| Formula | Symmetry | Theory | Lattice parameter a [Å] | Lattice constant b [Å] | Cell length c [Å] | Beta [degrees] | experiment |
|---|---|---|---|---|---|---|---|
| Ba(IO<sub>3</sub>)<sub>2</sub>·H<sub>2</sub>O | C2/c, #15 | r2SCAN meta-GGA | 13.214 | 8.021 | 9.024 | 131.36 | b = 7.981 Å (single crystal, 295 K, single-crystal X-ray diffraction, on the paper's own axes) |